According to PBEsol, BaSr5O2S4 in No. 8 has a vL (polycrystal) of 4.727 km/s, an isotropic aggregate VS of 2.633 km/s and a Debye temperature derived from elastic moduli of 303.4 K.
At the LDA level, cubic SnTe shows a volume per atom of 30.1 Å³/atom. When it is measured, the volume is 31.55 Å³/atom (diffraction).
According to PET-MAD-S 1.6 (machine-learned potential), scheelite-type YVO4 in I41/a has a volume per atom of 11.8 Å³/atom. Experimentally, YVO4 (I41/amd) has a volume of 13.28 Å³/atom (diffraction).
According to r2SCAN+D4, spinel CdIn2O4 in No. 227 (+1% [001] uniaxial strain) has a strain energy Es of 0.368 meV per atom and a longitudinal stress in uniaxial tension (+) or compression (−) of 0.868 GPa.
According to PBEsol, Mg2PAs3 in No. 36 has a volume per atom of 24.2 Å³/atom.
At the PBEsol level, Ta3Mo2 in No. 166 (remark: doubtful) shows a Drude plasma frequency for light polarized in the basal plane of 6.257 eV.
According to HSE06, HfZrGe2O8 in No. 119 has a calculated Eg of 6.30 eV.
At the PET-OMAD-S+D3(BJ) (machine-learned potential) level, CaAg2Te2 in No. 164 (remark: without LO-TO splitting) shows a top zone-centre optical mode of 189 1/cm.
According to PBEsol, Li4Ba3SrP4 in No. 12 has a VRH shear modulus G of 32.35 GPa, a Hill-averaged Young's modulus of 77.92 GPa, a Γ-point frequency of the computational cell's topmost phonon branch of 392.6 1/cm, an energy of mixing ΔE_mix (reference states: LiBaP and LiSrP, both in space group P63/mmc) of 4.540 meV per atom, an isotropic Poisson ratio (VRH) of 0.204 and a vL (polycrystal) of 4.806 km/s.
At the r2SCAN level, MgSe in No. 160 (+1.6% [1-100] uniaxial strain) shows a lattice parameter a of 4.253 Å, a c lattice constant of 30.59 Å, a density ρ of 3.258 g/cm³, an average nearest-neighbour interatomic distance of 2.574 Å, a min. Se–1NN distance of 2.572 Å and a longest center-to-vertex distance in the Se coordination polyhedron of 2.585 Å. In the lab, unstrained MgSe (phase not stated) shows a density of 4.21 g/cm³.
At the HSE06 level, Si7C in No. 25 shows a volume per atom of 17.2 Å³/atom.
According to BLYP, YLuV2Se8 in No. 82 (biaxially strained by +1.5% in the (001) plane, cell otherwise fixed) has a calculated smallest valence-to-conduction band gap at the same k-point of 0.221 eV.
According to revPBE0, InAl2AsPSb in No. 5 has a VRH shear modulus G of 36.19 GPa, a Hill-averaged Young's modulus of 91.63 GPa, a Γ-point frequency of the computational cell's topmost phonon branch of 389.0 1/cm, an isotropic Poisson ratio (VRH) of 0.266, a Vickers hardness predicted by an empirical model of 5.465 GPa and a vL (polycrystal) of 5.183 km/s.
At the MS0 level, SrCaF4 in No. 141 shows a formation energy from the elements of -4.01 eV atom⁻¹.
According to r2SCAN+D3(BJ), AsSeCl in No. 156 ((0001)-plane biaxial strain: +1.5%) has a strain energy Es of 3.547 meV per atom and a ⟨σ∥⟩ (tension positive) of 1.540 GPa.
At the PBEsol level, Hf5Zr3O4 in No. 8 shows a vL (polycrystal) of 5.372 km/s, an isotropic aggregate VS of 3.135 km/s and a Debye temperature derived from elastic moduli of 418.5 K.
At the PET-OMat-S (machine-learned potential) level, Zr2VAl3 in R-3m (-2.4% uniaxial strain along [0001]) shows a frequency of the lowest Γ-point optical mode (negative values denote imaginary frequencies) of 119.3 1/cm.
At the HISS+SOC level, stannite-type Cu2ZnSiTe4 shows a calculated Eg of 1.20 eV. As measured, it has a band gap of 1.47 eV (tetragonal).
At the HSE06+D3(BJ) level, BiSbAlS4Br in No. 8 ((001)-plane biaxial strain: -1.6%) shows a volume per atom of 21.8 Å³/atom.
According to MACE-MPA-0+D3(BJ) (machine-learned potential), La2ScSbTe6 in No. 8 has a K0 of 27 GPa.
According to r2SCAN, Ba2LuFeO6 in No. 225 (remark: not the ground state) has a volume per atom of 13.4 Å³/atom.
According to mBEEF, Ga3BN4 in No. 215 has an energy of mixing ΔE_mix (reference states: BN and GaN, both in space group F-43m) of 206.0 meV per atom.
At the PBEsol+D3 level, K2CdBr2Cl2 in C2/m (remark: doubtful: it includes the strain energy of another functional's geometry) shows an energy of mixing ΔE_mix (reference states: K2CdBr4 and K2CdCl4, both in space group C2/m) of 5.821 meV per atom.
According to r2SCAN+SOC, Sn5Si3 in No. 8 has a volume per atom of 29.1 Å³/atom.
According to MS-PBEl, TiIrCoAl in No. 216 (under an applied pressure of 16 GPa) has an electronic density of states near the Fermi level (within about 0.2 eV) of 0.258 states/eV per atom, an avg. Fermi velocity vF of 4.650 10⁵ m/s, a spin polarization near the Fermi level of 100 % and a maximum local spin moment of 1.160 μB.
At the PBEsol level, NaCd2GaSe4 in No. 31 shows a volume per atom of 27.6 Å³/atom.
At the PET-OMAD-S (machine-learned potential) level, In2Ga2AlSb5 in I-4m2 shows a formation energy from the elements of -0.09 eV atom⁻¹.
At the r2SCAN level, Rb4AuCl3 in No. 221 shows a direction-averaged hole mass mh (harmonic mean) of 1.096 m_e.
At the PBEsol level, Zn3SnSeTe3 in No. 123 (remark: without LO-TO splitting) shows a top zone-centre optical mode of 182 1/cm.
At the HSE06 level, CaNiZnSi2 in No. 119 shows a formation energy from the elements of -0.44 eV atom⁻¹.
According to HSE06, BeCdGe2P4 in No. 82 has a single-crystal elastic constant C13 of 58.36 GPa, a single-crystal elastic constant C33 of 135.3 GPa, a single-crystal elastic constant C44 of 66.18 GPa, an isotropic Poisson ratio (VRH) of 0.238, a vL (polycrystal) of 6.112 km/s and an isotropic aggregate VS of 3.583 km/s.
At the PBEsol level, Rb4HCl2Br in P2/m shows a VRH shear modulus G of 7.69 GPa, a Hill-averaged Young's modulus of 19.59 GPa, an isotropic Poisson ratio (VRH) of 0.274, a vL (polycrystal) of 2.898 km/s and an isotropic aggregate VS of 1.618 km/s.